We ran BEEF-vdW on Br substituting for Cl (next to 3 K, 1 Rb and 2 Tl) in RbK2TlCl4 (space group P2/m) (1 in 16) (remark: doubtful: it includes the strain energy of another functional's geometry) and found that its substitution energy E<sub>sub</sub> is 0.32 eV.
We ran DD-r²SCANH on Rh substituting for Si in Lu<sub>2</sub>Si<sub>2</sub>O<sub>7</sub> (space group C2/m, #12) (25% Rh) and found that its calculated largest gap near E<sub>F</sub> is 4.505 eV, its calculated E<sub>gap</sub> (HOMO-LUMO) is 4.505 eV, its net spin magnetic moment per cell is 1 μB and its largest atomic spin magnetic moment is 0.539 μB. In the lab, undoped Lu2Si2O7 (C2/m) shows an optical gap of 7.15 eV (10 K, exciton peak in synchrotron VUV luminescence excitation).
We ran SCAN on PbZrO3 (space group R-3c) and found that its median of the energy distribution of optical transitions is 6.401 eV.
When the (11-20) surface of Nb3VN4 (space group P3m1) (7.8 Å film) is calculated with DFT-LDA, the E<sub>vac</sub> − E<sub>F</sub> is 4.10 eV.
We ran DFT (PBEsol) on the (0 0 1) face of orthorhombic KCN (space group Pmmn, #59) (15.8 Å film) and found that its specific surface energy is 0.32 J m⁻².
When V<sub>6</sub>RhNi (space group Pm-3, #200) is calculated with PET-OMat-S (machine-learned potential), the shear modulus (VRH average) is 90.14 GPa, the modulus of elasticity (Hill average) is 234.3 GPa, the C<sub>11</sub> is 365.0 GPa, the C<sub>12</sub> is 110.2 GPa, the C<sub>44</sub> is 71.29 GPa and the Voigt-Reuss-Hill Poisson ratio ν<sub>VRH</sub> is 0.300.
We ran PBEsol+DMFT on YMnPt<sub>6</sub> (space group P4/mmm, #123) and found that its long-time d-shell moment in the paramagnet (maximum over sites) is 4.085 μB and its max. instantaneous d moment is 4.174 μB.
When the (11-20) face of PtAuAg<sub>2</sub> (space group P-6m2, #187) (7.0 Å film) is calculated with DFT-LDA, the density of states N(E) averaged over approximately E<sub>F</sub> ± 0.2 eV is 0.400 states/eV per atom.
We ran r²SCAN-L on A15 Cr3Rh (space group Pm-3n) and found that its density of states N(E) averaged over approximately E<sub>F</sub> ± 0.4 eV is 1.473 states/eV per atom.
We ran DFT (r2SCAN) on the (0 0 1) face of CoGe (space group Pnma, #62) (9.1 Å film) and found that its average nearest-neighbour interatomic distance is 2.312 angstrom, its separation of the film's two opposite outermost atomic planes is 7.999 angstrom and its smallest interatomic separation is 2.295 angstrom.
We ran DFT (r2SCAN) on the (110) surface of Zr5RuFe4 (space group P4/mmm) (8.9 Å film) and found that its density of states N(E) averaged over approximately E<sub>F</sub> ± 0.2 eV is 0.870 states/eV per atom, its spin polarization near the Fermi level is -39.37 % and its largest atomic spin magnetic moment is 2.605 μB.
When the (1 0 0) face of BaLaNO (space group Pca2<sub>1</sub>, #29) (11.1 Å film) is calculated with r²SCAN+D3(BJ), the calculated minimum vertical band gap is 1.044 eV.